Computed values

Q: What does HSE06 give for trigonal ordered Ga0.5Sc0.5N (space group P3m1, #156)?
A: The calculated band gap E_g is 3.39 eV.

Q: What does PBEsol give for orthorhombic NiPdPtCo (space group Pmmm, #47)?
A: The density of states within about 0.2 eV of the Fermi energy is 1.396 states/eV per atom, the average band velocity magnitude at E_F is 2.809 10⁵ m/s, the spin polarisation in the vicinity of the Fermi level is -67.60 % and the maximum local spin moment is 1.909 Bohr magnetons.

Task: estimate the vdW-DF2 result for NbWSe4 (space group C2/m) (+1% biaxial strain in the (100) plane) (remark: doubtful).
Answer: density of states within about 0.4 eV of the Fermi energy 0.470 states/eV per atom

Task: estimate the r2SCAN result for huntite-type Fe3LaB4O12 (ε_biax = +0.75% in the (0001) plane) (remark: not the ground state).
Answer: a-axis length 9.721 Å, unit-cell parameter c 7.571 Å, D_calc 4.355 g cm⁻³, mean nearest-neighbour distance 1.520 Å, shortest B nearest-neighbour distance 1.374 Å and maximum first-shell bond length around boron 1.388 Å
Experimentally, unstrained Fe3LaB4O12 (R32) has a = 9.592, c = 7.597 Å (diffraction).